Simulation summary

Task: estimate the GGA-PBEsol result for VTaS5 in I4mm, No. 107.
Answer: volume per atom 31.0 Å^3/atom

Task: estimate the r²SCAN result for D019 Co3Mo (remark: doubtful).
Answer: volume per atom 11.3 Å^3/atom
In the lab, Co3Mo (P63/mmc) shows a volume of 11.69 Å³/atom (diffraction).

Q: What does GLLB-SC give for In2B2N3P in Pmm2, No. 25 (under 2 GPa pressure)?
A: The electron band mass is 0.26 m₀.

Task: estimate the PBE0@PBE result for a two-dimensional (2D) nanosheet of gallium mononitride.
Answer: electron affinity (EA) 2.42 eV

Q: What does MACE-MPA-0 (machine-learned potential) give for silver chromium disulfide in C2/m, No. 12 ((001) biaxial strain, ε∥ = +2.4%, ε⊥ = 0) (remark: doubtful)?
A: The strain energy is 14.36 meV/atom and the half-trace of the in-plane stress tensor (compression negative) is 4.265 GPa.

Task: estimate the r2SCAN+rVV10 result for ordered In0.1Ga0.1Al0.8Sb in Cm, No. 8 (remark: doubtful: it includes the strain energy of another functional's geometry).
Answer: enthalpy of formation -0.21 eV per atom

Q: What does GGA-PBE give for wurtzite GaP in P63mc (+1.5% biaxial strain in the (0001) plane)?
A: The volume per atom is 21.4 Å^3/atom.
Experimentally, unstrained GaP (F-43m) has a volume of 20.24 Å³/atom (diffraction).

Task: estimate the r²SCAN result for Sn2CsAsBr2 in P-6m2, No. 187.
Answer: G_Hill 12.13 GPa, modulus of elasticity (Hill average) 32.09 GPa, c11 38.36 GPa, c12 23.66 GPa, c13 22.56 GPa and c33 61.32 GPa